Calculated properties

orthorhombic GeS by rev-vdW-DF2 => volume 20.8 Å³/atom [experiment: volume = 20.48 Å³/atom (diffraction)]
CsVF4 (P-62m) by PET-OMat-S (machine-learned potential) => volume 18.9 Å³/atom
TiO2 (P42/nmc) by PBE => volume 10.2 Å³/atom [experiment: TiO2 (P42/mnm): volume = 10.41 Å³/atom (diffraction)]
In5SbPAs3 (P1) by GFN1-xTB (tight binding) => volume 28.9 Å³/atom
Mg3Tm (Pm-3m) by MACE-MPA-0 (machine-learned potential) => volume 24.9 Å³/atom
Cd3GeS4 (R3m) by MACE-MPA-0 (machine-learned potential) => volume 21.1 Å³/atom
Ba4Ge2Se4TeS3 (Pm) by r2SCAN => volume 31.2 Å³/atom
SnSi5Ge2C4 (Pm) by PET-MAD-S 1.6 (machine-learned potential) => volume 15.0 Å³/atom
GaAlN2 (R3m) by PBEsol => volume 10.9 Å³/atom
Ga3Al3Sb3Bi2As (Cm) by PBE => volume 29.9 Å³/atom
CaHfS3 (R32) by PET-MAD-S 1.6+D3(BJ) (machine-learned potential) => volume 23.1 Å³/atom
ordered Bi2Se1.5Te1.5 (C2/m) by r2SCAN+D3(BJ) => volume 32.0 Å³/atom
Sn2BiSb3Te8 (Pm) by rev-vdW-DF2 => volume 33.0 Å³/atom
Li4In2GaAs (C2/m) by MACE-MPA-0 (machine-learned potential) => volume 17.9 Å³/atom
SiGeN2O (Cc) by SevenNet-0 (machine-learned potential) => volume 13.2 Å³/atom
Sn2CGe (Pmn21) by CHGNet 0.3.0 (machine-learned potential) => volume 21.9 Å³/atom